Calculated properties

## Mg2VPt3 (P4/mmm, no. 123)
DFT (r2SCAN) results
average volume per atom: 15.2 Å³/atom

## C3Sb (P-3m1, no. 164)
r²SCAN+rVV10 results
average volume per atom: 17.1 Å³/atom

## CaH4B2O6 (C2/c, no. 15)
r²SCAN+rVV10 results
average volume per atom: 8.0 Å³/atom
measured: volume 8.18 Å³/atom (diffraction)

## Zr2CuH2 (I4/mmm, no. 139)
r²SCAN+D3 results
average volume per atom: 12.3 Å³/atom

## K2Np3O10 (I4/mmm, no. 139)
DFT (r2SCAN) results
average volume per atom: 14.8 Å³/atom

## β-potassium tetrafluoroargentate(II)
r²SCAN+rVV10 results
average volume per atom: 16.9 Å³/atom
measured: K2AgF4 (Cmce): volume 17.95 Å³/atom (200 K, diffraction)

## TlTaCl6 (F-43m, no. 216)
DFT (PBE) results
average volume per atom: 33.5 Å³/atom

## Mg2Au2Ga (P-3m1, no. 164)
DFT (r2SCAN) results
average volume per atom: 19.1 Å³/atom

## KSiB2 (I4/mmm, no. 139)
DFT (r2SCAN) results
average volume per atom: 18.2 Å³/atom

## SrCuCoF7 (C2/c, no. 15)
hybrid DFT (HSE06) results
average volume per atom: 14.5 Å³/atom

## LiCuBe5 (P-6m2)
DFT (r2SCAN) results
average volume per atom: 9.0 Å³/atom

## Li3La3TlIn2 (P-62m, no. 189)
DFT (r2SCAN) results
average volume per atom: 27.7 Å³/atom